* Cs2BiF5 in I4mm, tetragonal: HSE06 hybrid DFT theoretical min. direct gap 6.41 eV
* Li2NiGeO4 in Imma, orthorhombic: r2SCAN meta-GGA density 5.05 g/cm3, formation energy with respect to competing phases 36 meV atom⁻¹, crystal binding energy relative to isolated atoms 4.74 eV per atom
* Cd2GeSe4 in Pmn21: HSEsol formation energy from the elements -0.5 eV per atom
* BaCoO2 in C2/c, monoclinic: r2SCAN meta-GGA density 5.73 g/cm3, formation energy with respect to competing phases 74 meV atom⁻¹, crystal binding energy relative to isolated atoms 5.06 eV per atom
* tetragonal CaCl2: DFT (PBE) theoretical min. direct gap 5.33 eV; vs measured: CaCl2 (Pnnm): band gap = 10.5 eV (single crystal, XPS and quantum yield)
* CaCoO2 in R-3m, rhombohedral: r2SCAN+U volume per atom 11 Å³ per atom
* barium monoferrite (BaFe2S4) in I4/m: r2SCAN meta-GGA formation energy from the elements -1.2 eV per atom
* RbInSn2Se6 in P1: HSE06 hybrid DFT theoretical min. direct gap 2.24 eV
* Na2CdGeSe4 in I-42m, tetragonal: r2SCAN+rVV10 density 4.01 g/cm3, formation energy with respect to competing phases 70 meV atom⁻¹, crystal binding energy relative to isolated atoms 3.09 eV per atom
* TiTa5Be2B in Fmm2: r2SCAN meta-GGA volume per atom 14 Å³ per atom
* Rb2HgNiCl6 in C2/m, monoclinic: r2SCAN+rVV10 volume per atom 25 Å³ per atom
* MnF4 in Pna21, orthorhombic: r2SCAN+U maximum atomic magnetic moment μ_max 2.38 μB, magnetization 0.62 T, FM stabilisation energy against the most favourable competing order 1 meV per magnetic atom
* Cs4Sn3I2Br10 in P4/m, tetragonal: r2SCAN+rVV10 volume per atom 38 Å³ per atom
* Mn2RuP2 in P42/nmc, tetragonal: r2SCAN meta-GGA formation energy from the elements -0.6 eV per atom
* FeWO4Cl in P4/nmm: r2SCAN+U+rVV10 formation energy from the elements -1.8 eV per atom
* Sr3Co2O6 in Imm2, orthorhombic: r2SCAN+U total magnetic moment per atom 0.0 μB per atom; vs measured: Sr3Co2O6 (R-3c): saturation moment per atom = 0.4091 μB (powder, in a saturating field, SQUID magnetometry)
* Li2Mn2OSe2 in I4/mmm, tetragonal: r2SCAN+rVV10 maximum atomic magnetic moment μ_max 3.91 μB, magnetization 0.00 T, FM stabilisation energy against the most favourable competing order -158 meV per magnetic atom
* K2Cr4O13 in C2, monoclinic, gap: HSE06, wavelength: 589, thickness: 500: r2SCAN with independent particles and HSE06's gap electronic contribution to the relative permittivity at the independent-particle level 3.64
* CuNiO2 in P63/mmc, hexagonal: r2SCAN meta-GGA total magnetic moment per atom 0.2 μB per atom
* stannite Cu2ZnGeSe4 in I-42m, tetragonal: HSE06 hybrid DFT total magnetic moment per atom 0.0 μB per atom
* Cs2K3AgAs2 in C2221, orthorhombic: HSE06 with spin-orbit coupling theoretical band gap 0.9 eV
* Re2Ni3Ge in P-3m1: r2SCAN meta-GGA formation energy from the elements 0.0 eV per atom
* RbGa2NbO6 in P6322, hexagonal: r2SCAN+rVV10 density 4.40 g/cm3, crystal binding energy relative to isolated atoms 5.37 eV per atom
* Li4Ca3V2N6 in C2/m, monoclinic: r2SCAN meta-GGA total magnetic moment per atom 0.0 μB per atom
* Sr3Mn2Sb2Te2 in R-3m, rhombohedral: HSE06 hybrid DFT theoretical min. direct gap 2.06 eV
* Pd2BrCl3 in P-1: HSE06 hybrid DFT theoretical band gap 2.1 eV
* Fe2OCl4 in Cmc21: PBE+U total magnetic moment per atom 0.0 μB per atom
* KNiO3 in P63/mmc: r2SCAN meta-GGA maximum atomic magnetic moment μ_max 0.24 μB, magnetization 0.17 T, magnitude of the spin polarisation of the Fermi-level density of states 100 %, FM stabilisation energy against the most favourable competing order 7 meV per magnetic atom
* LiEu2CuN2 in P42/mnm: r2SCAN meta-GGA density 6.86 g/cm3, formation energy with respect to competing phases 20 meV atom⁻¹, crystal binding energy relative to isolated atoms 4.00 eV per atom, DOS at E_F 0.34 per eV per atom
* Sr3BiCrO3 in P63/m, hexagonal: r2SCAN meta-GGA maximum atomic magnetic moment μ_max 2.22 μB, magnetization 0.00 T
* BiGeTe3 in P21/c: r2SCAN+D4 total magnetic moment per atom 0.0 μB per atom
* Tl2HgSnTe4 in I-42m: r2SCAN+rVV10 formation energy from the elements -0.3 eV per atom